First-principles data

Compound & Space group & System & Method & Remark & Result & measured \\
\hline
CaMgFe₂Ti₂(PO₄)₆ & R3 & - & r2SCAN+U & - & total magnetic moment per atom 0.00 μB/atom & - \\
MnGa₂I₈ & C2/m & - & r2SCAN+U+rVV10 & - & formation energy -0.62 eV/atom & - \\
Al₂CS & R-3m & - & r2SCAN & - & bulk modulus B 43 GPa & - \\
Ba₂₄CoV₇O₄₀ & Imm2 & - & r2SCAN+U & - & mass per unit volume 5.72 g cm⁻³; signed distance to the hull of all other phases (positive above) 22 meV atom⁻¹ & - \\
PrRh₂P₂ & P4/nmm & - & r2SCAN & - & modulus of rigidity 74 GPa; modulus of elasticity in tension 193 GPa & - \\
Ca₂PaP₃ & C2/m & - & r2SCAN & - & total magnetic moment per atom 0.00 μB/atom & - \\
(10-11) Sr₂Mg₁₇ surface & R-3m & - & r2SCAN+rVV10 & - & surface energy γ 0.78 J/m2 & - \\
(100) ErPdSb surface & F-43m & - & r2SCAN & - & surface energy γ 1.16 J/m2 & - \\
ferroelectric LiTaO₃ & - & Tc_Ta & r2SCAN, against HSE06's band edges & - & donor ionization energy 2.87 eV; acceptor ionization energy ΔE_A from the valence band edge 2.73 eV; deepest defect transition level, from the nearer of the VBM and CBM 2.66 eV & - \\
Pd₃Bi₂Se₂ & C2/m & - & r2SCAN & - & modulus of rigidity 14 GPa; modulus of elasticity in tension 40 GPa & - \\
AuZnAl & Fddd & (101) surface & the study of adsorption in HSE06 (starting from r2SCAN's structures) & - & COOH adsorption energy (HSE06) -1.00 eV & - \\
(01-1) BaSrCeBiO₆ surface & P-1 & - & r2SCAN+rVV10 & - & surface energy γ 1.09 J/m2 & - \\
Mn₂NbS₆ & C2/m & - & r2SCAN+rVV10 & - & mass per unit volume 3.88 g cm⁻³; signed distance to the hull of all other phases (positive above) 76 meV atom⁻¹; E_coh 4.45 eV/atom; DOS at E_F 0.33 per eV per atom & - \\
Nb6OsPt & Pm-3 & (312) surface & r2SCAN & - & WF 3.90 eV & - \\
BaCa₂Cl₆ & P-31m & - & r2SCAN+rVV10 & - & formation energy -2.83 eV/atom & - \\
YScSe3 & Pnma & - & r2SCAN & - & mass per unit volume 5.07 g cm⁻³; signed distance to the hull of all other phases (positive above) 22 meV atom⁻¹; E_coh 5.21 eV/atom & - \\
La₅TcSn₂ & Pnma & - & r2SCAN+rVV10 & - & total magnetic moment per atom 0.00 μB/atom & - \\
DyFe₂Al₂B & P4/mmm & - & r2SCAN & - & bulk modulus B 108 GPa & - \\
MgInCrO₄ & Imma & - & r2SCAN & - & formation energy -2.34 eV/atom & - \\
(001) ScZrPb surface & P4/nmm & - & the study of adsorption in BEEF-vdW (on RPBE's structures) & - & BEEF-vdW ensemble uncertainty in the H adsorption energy 0.10 eV & - \\
hcp Dy & P6₃/mmc & - & r2SCAN & - & average volume per atom 32.3 Å^3/atom & volume = 31.53 Å³/atom (49 K, diffraction) \\
(211) norbergite-type Fe₃BO₆ surface & - & - & r2SCAN+U & - & adsorption energy of atomic hydrogen on a surface anion -1.44 eV & - \\
La3SnO6 & R-3 & - & HSE06 & - & calculated band-gap energy 3.26 eV & - \\
M-type GdTaO₄ & - & - & r2SCAN (on a learned potential's structures, which DFT didn't relax again where its forces were small, with any size correction from that potential's own relaxations) & here with no correction for the supercell's size & migration energy for vacancy-mediated O diffusion along the most favorable pathway 0.64 eV & - \\